First-principles data

YCrO4 in I41/amd | r2SCANh | C33: 332 GPa | C44: 53.0 GPa | C66: 16.9 GPa
famatinite-type Cu3SbSe4 | r2SCAN0 | mean atomic volume: 22.5 Å^3/atom [measured: volume 22.59 Å³/atom (diffraction)]
fluorite cadmium(II) fluoride | revPBE (remark: of the electrons alone, at long wavelengths) | refractive index: 1.68 | linear birefringence: 0.000 [measured: refractive index 1.5726 (at 632.8 nm)]
zinc hexathiohypodiphosphate (Zn2P2S6) in C2/m, no. 12 | PBE0 | lattice constant a: 5.980 Å | b lattice parameter: 10.360 Å | c-axis length: 7.577 Å | lattice parameter β: 105.51 ° [measured: a = 5.97 Å (on the paper's own axes)]